Simulation summary

1. Tb$_2$In$_3$Pb$_3$ in No. 47: r2SCAN+rVV10 mean atomic volume 26.1 Å^3/atom
2. La$_2$Zn$_2$O$_5$ in No. 62: HSE06 mean atomic volume 13.9 Å^3/atom
3. Pd$_7$Ag in No. 225: r²SCAN mean atomic volume 15.2 Å^3/atom
4. Mg$_{31}$Ru$_{32}$SbP$_{32}$ in No. 8: PBEsol mean atomic volume 14.5 Å^3/atom
5. Ag$_2$S in No. 63: r²SCAN mean atomic volume 20.4 Å^3/atom [expt.: Ag2S (P21/c): volume = 18.90 Å³/atom (diffraction)]
6. Ga$_2$SiI$_8$ in No. 12: r2SCAN+rVV10 mean atomic volume 40.5 Å^3/atom
7. LaGaTe$_2$ in No. 166: r²SCAN mean atomic volume 34.8 Å^3/atom
8. Ca5Si2N6 in C2/m: HSE06 mean atomic volume 14.1 Å^3/atom [expt.: volume = 14.34 Å³/atom (293 K, diffraction)]
9. Hf$_{14}$ZrReO$_{32}$ in No. 1: r²SCAN mean atomic volume 11.6 Å^3/atom
10. GdMgIn in No. 189: r²SCAN mean atomic volume 25.9 Å^3/atom
11. Ce$_2$Mn$_2$Co$_{15}$ in No. 166: r²SCAN mean atomic volume 13.0 Å^3/atom
12. Cu$_2$MgSiTeSe$_3$ in No. 8: HSE06 mean atomic volume 23.6 Å^3/atom